[DFT-PBEsol] NbCu in P63/mmc: heat of formation = 0.6 eV atom⁻¹
[DFT-HSE06] CuPt-type InGaAs2(11-20) surface, 6.2 Å film: ionization potential (IP) = 5.3 eV
[DFT-PBEsol] Li2H4O2BrCl in P21/m, monoclinic (remark: doubtful): harmonic mean of the directional hole effective masses = 1.503 mₑ
[rev-vdW-DF2] Ni2SbTe2 in P63/mmc, Mn substituting for Ni, 25% Mn: average DOS within approximately ±0.4 eV of the Fermi level = 0.611 states/eV per atom, spin polarization ratio near the Fermi energy = -8.59 %, total spin magnetic moment of the cell = 3.032 μB, largest atomic spin magnetic moment = 3.009 μB
[DFT (LDA)] CsTlIBr2 in P4/mmm, tetragonal: average DOS within approximately ±0.4 eV of the Fermi level = 0.187 states/eV per atom
[DFT (LDA)] In2Ga4AsSb5 in Pm, monoclinic, neutral V_Ga (site 2 of 4), 24-atom cell, from the pure elements (remark: doubtful: it includes the strain energy of another functional's geometry): E_form = 2.5 eV
[DFT (LDA)] Bi2Te3 in R-3m, rhombohedral, free-standing 2D crystal, 1 layer: theoretical VBM–CBM gap = 0.9 eV; vs measured: Bi2Te3 (rhombohedral tetradymite, R-3m): band gap 0.14 eV (film, 10 layers, 300 K, ARPES)
[DFT-PBE] Sc5AlN6 in C2/m, monoclinic, O_N (next to 6 Sc), 1 in 12: a-axis lattice constant = 16.31 Å, cell length b = 3.142 Å, c lattice constant = 5.461 Å, average distance from the dopant site to its 6 nearest neighbors = 2.274 Å, ΔV/V (per-atom volumes) = -0.463 %
[DFT-PBE] cubic CdTe, neutral Cd_Te, 32-atom cell, Te-rich (remark: doubtful): E_form = 3.9 eV
[DFT-PBEsol] HfTiSi4 in P21/m, monoclinic, neutral V_Si (site 2 of 4), 24-atom cell: average DOS within approximately ±0.4 eV of the Fermi level = 0.313 states/eV per atom
[DFT-PBEsol] rock-salt ZnO(110) surface in Fm-3m, cubic, 15.1 Å film: specific surface energy = 1.6 J/m^2
[DFT-PBEsol] InGa5As6 in Pmm2, Al substituting for Ga (site 1 of 3), 1 in 10: theoretical largest gap near EF = 0.230 eV, theoretical highest occupied to lowest unoccupied eigenvalue gap = 0.230 eV
[DFT-PBE] Cd2SeTe in P-4m2, tetragonal, neutral V_Se, 32-atom cell: avg. 1NN radial relaxation around the defect (+ outward, − inward) = 0.027 Å, largest atomic shift in the host crystal = 0.770 Å
[DFT (LDA)] Janus SnSSe in P3m1, sheet, 4 layers (remark: doubtful): conduction band minimum below the vacuum level = 5.3 eV
[PBE+D3(BJ)] Sn4Pt4S8Te3Se5 in Cm, monoclinic: mass density = 7.196 g/cm3, mean nearest-neighbour distance = 2.580 Å, a-axis lattice constant = 13.05 Å, cell length b = 7.551 Å, c lattice constant = 10.72 Å, β (conventional cell) = 90.05 °
[PET-OMat-S (machine-learned potential)] Hf2Nb2C2PN in I4/mmm, tetragonal: volume per atom = 13 A^3/atom
[HSE06@PBE] AlInGa2O6 in R3: theoretical VBM–CBM gap = 4.4 eV
[PBE+D3(BJ)] 1T-TiSe2, As_Se, 12.5% As: average DOS within approximately ±0.4 eV of the Fermi level = 0.353 states/eV per atom
[DFT-PBEsol] NaLi6Sc(10-10) surface in R-3m, rhombohedral, 5.8 Å film: WF = 2.8 eV
[vdW-DF] Ti2CN(11-20) surface in R-3m, rhombohedral, 4.5 Å film: average DOS within approximately ±0.2 eV of the Fermi level = 0.440 states/eV per atom
[DFT-PBEsol] Al6SbAs5 in P31m, trigonal: volume per atom = 24 A^3/atom
[DFT (LDA)] Zn4S2SeTe(010) surface in Cm, monoclinic, 10.1 Å film: conduction band minimum below the vacuum level = 4.0 eV
[DFT-PBEsol] CdZnSi2O6 in R3: a-axis lattice constant = 4.832 Å, c lattice constant = 14.49 Å
[r2SCANh] CsRbSnClI5 in Imm2, orthorhombic: theoretical VBM–CBM gap = 1.0 eV
[r2SCAN+D3(BJ)-ATM] Ba2LaNbO6 in C2/m, monoclinic: theoretical largest gap near EF = 3.625 eV, theoretical highest occupied to lowest unoccupied eigenvalue gap = 3.625 eV
[DFT-PBE] ZrN in P63/mmc, (10-10) surface, 5.5 Å film: mean nearest-neighbour distance = 2.207 Å, slab thickness between the outermost nuclei = 4.069 Å, closest atom–atom distance = 2.187 Å
[PET-MAD-S 1.6 (machine-learned potential)] In4GaSb5 in Imm2, orthorhombic: modulus of rigidity (Hill average) = 22.45 GPa, isotropic Young's modulus in the Voigt–Reuss–Hill (VRH) scheme = 57.50 GPa, polycrystalline Poisson's ratio ν (Hill average) = 0.280, empirically predicted hardness HV = 3.391 GPa, aggregate compressional wave velocity VP = 3.623 km/s, aggregate shear-wave velocity VS = 2.002 km/s
[DFT-PBE] W4Mo(110) surface in C2/m, monoclinic, 4.2 Å film: average DOS within approximately ±0.2 eV of the Fermi level = 1.015 states/eV per atom
[DFT-r2SCAN] Sn2GeSi in Cm, monoclinic: theoretical VBM–CBM gap = 0.0 eV
[DFT-PBE] 4H-Ag(10-10) surface in P63/mmc, hexagonal, 10.2 Å film: WF = 4.3 eV; vs measured: Ag (fcc, Fm-3m): work function 4.26 eV
[BLYP] hexagonal ReB2 in P63/mmc, Ti substituting for Re, 1 in 8: average DOS within approximately ±0.4 eV of the Fermi level = 0.230 states/eV per atom
[DFT-PBEsol] TiGeO4 in I41/a, tetragonal: a-axis lattice constant = 4.699 Å, c lattice constant = 10.22 Å, mass density = 5.431 g/cm3, mean nearest-neighbour distance = 1.817 Å, closest atom–atom distance = 1.785 Å